DFT results

With PET-OMat-S (machine-learned potential), we obtain for tetragonal Ta4IrCo (space group P4/mcc, #124) a B_0 of 223 GPa.
With r2SCAN+D3(BJ), we obtain for monoclinic CuAs7PS7Br (space group P21/c, #14) a length of lattice vector a of 9.642 Å, a lattice constant b of 13.34 Å, a cell parameter along the c axis of 13.75 Å and a β (conventional cell) of 96.41 degrees. In the lab, it shows a = 9.63, b = 13.295, c = 13.738 Å (single crystal, 123 K, single-crystal X-ray diffraction, on the paper's own axes).
With HSE06, we obtain for monoclinic Y2AlN3 (space group C2/m, #12) a crystallographic density D_x of 5.382 g/cc, an average nearest-neighbor distance ⟨d_NN⟩ of 2.198 Å, a length of lattice vector a of 16.86 Å, a lattice constant b of 3.238 Å, a cell parameter along the c axis of 5.844 Å and a β (conventional cell) of 107.3 degrees.
With r²SCAN, we obtain for a substitutional phosphorus impurity at the sulfur site (PS) (next to 1 Cu and 3 Rh) in rhombohedral Rh3Cu3S8 (space group R-3m, #166) (with 12.5% phosphorus) an average DOS within approximately ±0.4 eV of the Fermi level of 0.656 states/eV per atom.
Calculations on a substitutional rhenium impurity at the germanium site (ReGe) in MgAgAs-type TiPtGe (1 of 8 replaced) with PBEsol yield a net spin magnetic moment per cell of 1 μ_B and a max. atomic spin moment m_s of 0.344 μ_B.
Calculations on trigonal CoCu3Al6 (11-20) (space group P3m1, #156) (6.1 Å thick film) with WC yield an electron work function of 4.48 eV.
Calculations on tetragonal ScHf2Al9 (space group P4/mmm, #123) with r²SCAN yield a length of lattice vector a of 4.070 Å and a cell parameter along the c axis of 12.21 Å.
With r²SCAN, we obtain for tetragonal PdTl2 (101) (space group I4/mcm, #140) (8.7 Å thick film) an average DOS within approximately ±0.2 eV of the Fermi level of 0.514 states/eV per atom.
With HISS, we obtain for orthorhombic HfCo6Ga5 (010) (space group Cmmm, #65) (12.2 Å thick film) (remark: doubtful) an electron work function of 4.51 eV.
With SCAN+rVV10, we obtain for a substitutional tin impurity at the titanium site (SnTi) (site 4 of 4) in orthorhombic ordered Hf0.25Zr0.5Ti1.25N (space group Pmm2, #25) (1 of 15 replaced) an average DOS within approximately ±0.4 eV of the Fermi level of 0.503 states/eV per atom.
With PET-MAD-S 1.6 (machine-learned potential), we obtain for a neutral carbon monovacancy (VC) in hexagonal Sc4SnC2Se (space group P-6m2, #187) (relative to the pure elements, supercell of 32 atoms) a defect formation enthalpy ΔH_f of 2.09 eV.
Calculations on rhombohedral Pt4PdS8 (space group R-3m, #166) with r2SCAN-L yield an average DOS within approximately ±0.4 eV of the Fermi level of 0.186 states/eV per atom.
Calculations on hexagonal Li2IrSi3 (space group P63/mmc, #194) with HSE06 (remark: doubtful: it includes the strain energy of another functional's geometry) yield a formation energy per atom of -0.53 eV per atom.
Calculations on a substitutional tantalum impurity at the titanium site (TaTi) (14-fold site) in hexagonal Ti6Ga2C (space group P-62m, #189) (1 of 18 replaced) with r²SCAN yield an average DOS within approximately ±0.4 eV of the Fermi level of 0.712 states/eV per atom.
With PBEsol, we obtain for a (100) film of La3PtTe2 (about 9 Å thick (on the ordered crystal's own axes), with Se for the outermost Te) an electron work function of 2.84 eV.
With TM, we obtain for Be2Cu4Sn2PS7 (space group Cm) (far pair) (remark: doubtful: it includes the strain energy of another functional's geometry) an E(pair) − E(isolated defects) of -0.007 eV.
With HSE06, we obtain for a neutral selenium-on-tungsten antisite defect (SeW) (site 1 of 3) in trigonal ordered W0.75Mo0.25Se0.25Te1.75 (space group P3m1, #156) (36-atom host supercell) a theoretical ε(lowest unoccupied) − ε(highest occupied) of 0.000 eV.
Calculations on a neutral ruthenium self-interstitial (Ru_i) in trigonal ZrRuI6 (space group P31m, #157) (24-atom host supercell) with HSE06 yield a theoretical maximum bandgap in the neighbourhood of the Fermi energy of 1.500 eV and a theoretical ε(lowest unoccupied) − ε(highest occupied) of 1.500 eV.
Calculations on a substitutional vanadium impurity at the zinc site in stannite-type Cu2ZnGeTe4 (1 of 5 replaced) with r2SCAN+D3(BJ) (remark: doubtful) yield a substitution energy E_sub of 0.75 eV.
With PBEsol, we obtain for Se substituting for O (5-fold site) in Sr2MgTeO6 (space group C2/m) (1 in 24) a substitution energy E_sub of 5.08 eV.
Calculations on tetragonal RuCu4Au4 (space group I4/mmm, #139) with r²SCAN yield a theoretical E_g of 0.00 eV.
With PBEsol, we obtain for monoclinic Ag7Te3Se (space group Cm, #8) a length of lattice vector a of 9.357 Å, a lattice constant b of 9.084 Å and a cell parameter along the c axis of 7.582 Å.
Calculations on the (100) surface of Ti2VSi2 (space group P4/mbm) (9.6 Å film) with LDA yield a magnetic moment of 0.06 μ_B/atom.
With HSE06, we obtain for monoclinic ordered Cd0.6Hg0.4S0.6Se0.4 (100) (space group C2, #5) (14.1 Å thick film) an average nearest-neighbor distance ⟨d_NN⟩ of 2.481 Å, a height difference between the highest and lowest nuclei in the film of 13.83 Å and a shortest interatomic distance of 2.298 Å.
With MACE-MPA-0 (machine-learned potential), we obtain for Pd5Ni (space group R32) a second-order elastic constant C44 of 41.64 GPa, a VRH Poisson's ratio of 0.358, a polycrystalline longitudinal sound velocity of 4.387 km s⁻¹, an isotropic aggregate V_S of 2.063 km s⁻¹ and an elastic Debye temperature θ_D of 281.2 K.
With LDA, we obtain for a neutral zirconium-on-titanium antisite defect (ZrTi) (site 2 of 3) in monoclinic ordered Zr0.625Ti0.375N (space group P2/m, #10) (relative to the pure elements, supercell of 32 atoms) (remark: doubtful: it includes the strain energy of another functional's geometry) a defect formation enthalpy ΔH_f of -0.40 eV.
With MACE-MPA-0 (machine-learned potential), we obtain for TiTe (space group P4/nmm) (remark: doubtful: it includes the strain energy of another functional's geometry) a formation energy per atom of -0.67 eV per atom.
Calculations on a two-dimensional structure of monoclinic IrPt2S6 (space group C2/m, #12) (2 monolayers) with rev-vdW-DF2 yield a theoretical E_g of 0.00 eV.
With HSE06, we obtain for orthorhombic Mg3Gd2Ni2 (110) (space group Cmmm, #65) (7.6 Å thick film) a magnetic moment of 2.14 μ_B/atom.
With HSE06+D3(BJ), we obtain for a neutral hafnium monovacancy (VHf) (site 1 of 2) in rhombohedral CuInHf2O6 (space group R3, #146) (relative to the pure elements, supercell of 40 atoms) (remark: doubtful: it includes the strain energy of another functional's geometry) a defect formation enthalpy ΔH_f of 10.22 eV.
Calculations on a substitutional germanium impurity at the antimony site (GeSb) in cubic AuSnSb (space group P213, #198) (1 of 8 replaced) with PBEsol yield an average DOS within approximately ±0.4 eV of the Fermi level of 0.412 states/eV per atom.
With HSE06, we obtain for P substituting for O (next to 1 Zn) in Sr2ZnO3 (space group Immm) (1 in 15) a length of lattice vector a of 3.538 Å, a lattice constant b of 4.103 Å, a cell parameter along the c axis of 13.09 Å, an average distance from the dopant atom to the nearest neighboring atom of 2.175 Å and a lattice volume change on a per-atom basis of 6.006 %.